Within BEEF-vdW, Ca$_2$HfVN$_4$ (No. 10) (on the lattice of Ca2HfTaN4) is found to have a net moment of 0.12 μB/atom.

Measurements on unstrained YInO3 (P63cm) find a band gap of 3.8 eV (powder, diffuse reflectance edge). Within HSE06, orthorhombic yttrium indium oxide (-1.5% biaxial strain in the (001) plane) is found to have a calculated band gap of 4.42 eV.

Within r2SCAN, Zr$_3$Si$_4$C$_7$ (No. 160) is found to have a density of 4.336 g/cm³, a mean distance to the nearest neighbour of 1.968 Å, a lattice constant a of 3.271 Å, a lattice constant c of 58.29 Å and a mean distance from the Zr site to its 4 nearest neighbours of 2.141 Å.

Ti3Nb2AlRu6 (C2/m) was studied in PBEsol, where its bulk modulus equals 242 GPa.

Within HISS, Cd$_4$SSe$_3$ (No. 160) is found to have a calculated band gap of 1.95 eV.

Fe2Pd3Ag (P4/mmm) was studied in LDA, where its net moment equals 1.11 μB/atom.

Within HSE06, rhombohedral Al4C3 (R-3m) is found to have a calculated smallest direct gap of 2.906 eV.

Within r2SCAN, InGaAlN$_3$ (No. 36) (remark: doubtful) is found to have a hole mass (harmonic mean over directions) of 0.596 m_e.